Simulation summary

the aluminum rhenium oxide AlReO$_4$ (space group #12) was studied in HSE06, where its computed smallest direct gap equals 1.07 eV.
Within HSE06, lithium calcium silicate (space group #121) is found to have a computed smallest direct gap of 7.72 eV.
Within HSE06, potassium bromate (space group #160) is found to have a computed smallest direct gap of 5.20 eV.
Within HSE06, BiSI (space group P3m1) is found to have a computed smallest direct gap of 2.64 eV. In experiments on BiSI (Pnma), the smallest direct gap is 1.63 eV (room-temperature photoluminescence peak).
tungsten trioxide (space group #157) was studied in HSE06, where its computed smallest direct gap equals 4.29 eV. As measured, WO3 (P21/c) has a smallest direct gap of 3.5 eV (direct optical gap, photoelectrochemical).
Within HSE06, lithium hydrosulfide (space group #160) is found to have a computed smallest direct gap of 5.01 eV.
the strontium palladium chloride SrPdCl$_6$ (space group #166) was studied in HSE06, where its computed smallest direct gap equals 1.77 eV.
Rb$_2$SbClF$_4$ (space group #63) was studied in HSE06, where its computed smallest direct gap equals 5.55 eV.
Within HSE06, anti-La2O3-type magnesium nitride is found to have a computed smallest direct gap of 2.84 eV, a density ρ of 2.95 g/cm3 and an energy above the lowest-energy combination of other phases of 132 meV atom⁻¹. Measurements on Mg3N2 (anti-bixbyite, Ia-3) find a band gap of 2.8 eV. Measurements on Mg3N2 (cubic, Ia-3) find a density of 2.71 g/cm³ (298 K).
TlCrS2 (space group R-3m) was studied in HSE06, where its computed smallest direct gap equals 1.69 eV.
Within HSE06, Li4LuTaO6 (space group Imm2) is found to have a computed smallest direct gap of 5.23 eV and a density ρ of 6.19 g/cm3.
PbPdF4 (space group I4/mcm) was studied in HSE06, where its computed smallest direct gap equals 3.39 eV.